Computed values

SevenNet-l3i5 (machine-learned potential) gives HfNb₂O₈Zr (#21) (remark: without LO-TO splitting) a top optical phonon of 732 cm⁻¹.

DFT (PBEsol) gives ordered AlP₀.₅As₀.₅ (#156) (-3% [0001] uniaxial strain, lateral dimensions fixed) (remark: without LO-TO splitting) a top optical phonon of 434 cm⁻¹.

DFT (PBEsol) predicts that YSi2 (P6/mmm) (remark: without LO-TO splitting) has a top optical phonon of 418 cm⁻¹.

PET-MAD-S 1.6 (machine-learned potential) gives a two-dimensional crystal of Se₂W (remark: without LO-TO splitting) a top optical phonon of 287 cm⁻¹.

As measured, SZn (F-43m) has a highest zone-centre phonon of 276.9 cm⁻¹ (inelastic neutron scattering at room temperature). PET-MAD-S 1.6 (machine-learned potential) predicts that SZn (#181) (remark: without LO-TO splitting) has a top optical phonon of 337 cm⁻¹.

DFT (PBEsol) gives Li₃Pd (#221) (remark: without LO-TO splitting) a top optical phonon of 436 cm⁻¹.

DFT (PBEsol) gives MgHgZnO3 (P3m1) (remark: without LO-TO splitting) a top optical phonon of 575 cm⁻¹.

SevenNet-l3i5 (machine-learned potential) predicts that AlB₆Sb₇ (#146) (remark: without LO-TO splitting) has a top optical phonon of 524 cm⁻¹.

SevenNet-l3i5 (machine-learned potential) gives As₂Ga₃InN₂ (#6) (remark: without LO-TO splitting) a top optical phonon of 400 cm⁻¹.

EAM (force field) predicts that Cu₇Ni (#225) (remark: without LO-TO splitting) has a top optical phonon of 266 cm⁻¹.

PET-OMat-S (machine-learned potential) gives BaCa₂Sb₂ (#164) (remark: without LO-TO splitting) a top optical phonon of 176 cm⁻¹.

DFT-LDA predicts that Be₂BiCl (#156) (remark: doubtful; without LO-TO splitting) has a top optical phonon of 446 cm⁻¹.

PET-OMat-S (machine-learned potential) predicts that Hf₂N₆NbZr₃ (#156) (remark: without LO-TO splitting) has a top optical phonon of 633 cm⁻¹.

r2SCAN+D3(BJ)-ATM predicts that Al₂GaInN₄ (#82) (uniaxial strain ε = -2.4% along [100]) (remark: without LO-TO splitting) has a top optical phonon of 731 cm⁻¹.

PET-OMat-S (machine-learned potential) gives Ti2Nb3CrN6 (Cm) (remark: without LO-TO splitting) a top optical phonon of 604 cm⁻¹.

PBE+D3(BJ) predicts that HgLiP (#216) (remark: doubtful: the k-mesh, or the interpolation on it, may be too coarse; without LO-TO splitting) has a top optical phonon of 266 cm⁻¹.

DFT (PBEsol) gives Al₂Cl₈KRb (#65) (remark: without LO-TO splitting) a top optical phonon of 400 cm⁻¹.

MACE-MPA-0 (machine-learned potential) predicts that Li2MgPb (P63/mmc) (remark: without LO-TO splitting) has a top optical phonon of 352 cm⁻¹.

PET-OMat-S (machine-learned potential) predicts that AsBiPb₂S₆ (#12) (remark: without LO-TO splitting) has a top optical phonon of 264 cm⁻¹.

DFT (r2SCAN) gives hcp Rh (P63/mmc) (at 6 GPa) (remark: without LO-TO splitting) a top optical phonon of 260 cm⁻¹.

DFT (PBE) predicts that Al₃GaO₁₂Zn₆ (#8) (remark: without LO-TO splitting) has a top optical phonon of 742 cm⁻¹.

PET-OMat-S (machine-learned potential) gives Cr2Nb2C3Si (P3m1) (remark: without LO-TO splitting) a top optical phonon of 656 cm⁻¹.

DFT (PBEsol) gives AlAsGaP (#156) (under biaxial strain of -0.5% in the (0001) plane) (remark: without LO-TO splitting) a top optical phonon of 429 cm⁻¹.

DFT (r2SCAN) predicts that a sheet of WPI (+3% biaxial strain in its plane) (remark: without LO-TO splitting) has a top optical phonon of 311 cm⁻¹.

MACE-MPA-0 (machine-learned potential) gives Ba₄O₁₅SrZr₅ (#65) (remark: without LO-TO splitting) a top optical phonon of 753 cm⁻¹.

SevenNet-0 (machine-learned potential) gives ordered Zr₀.₇₅Ti₀.₂₅Se₂ (#38) (remark: without LO-TO splitting) a top optical phonon of 265 cm⁻¹.

DFT (PBEsol) gives MgSb₂Si (#33) (remark: without LO-TO splitting) a top optical phonon of 346 cm⁻¹.

DFT (PBEsol) gives ordered Sn₀.₂₅Si₀.₇₅O₂ (#143) (remark: without LO-TO splitting) a top optical phonon of 1189 cm⁻¹.

As measured, GaAs (F-43m) has a highest zone-centre phonon of 269.1 cm⁻¹ (polycrystal, 295 K, micro-Raman). PW91 predicts that rock-salt GaAs (Fm-3m) (remark: without LO-TO splitting) has a top optical phonon of 104 cm⁻¹.

DFT-LDA predicts that ordered Ge₀.₆₂₅Si₀.₃₇₅ (#156) ((0001) plane strained biaxially by +1.5%, remaining dimensions unchanged) (remark: without LO-TO splitting) has a top optical phonon of 400 cm⁻¹.

DFT (PBE) predicts that N₂SnZn (#160) (remark: without LO-TO splitting) has a top optical phonon of 578 cm⁻¹.

DFT (PBEsol) predicts that orthorhombic Ca₂Si (#62) (uniaxial strain ε = -2% along [010]) (remark: without LO-TO splitting) has a top optical phonon of 266 cm⁻¹.